SiSe2 (P21/c); r²SCAN+rVV10; volume 26.6 Å³/atom; vs experimental value: SiSe2 (Ibam): volume = 28.28 Å³/atom (diffraction)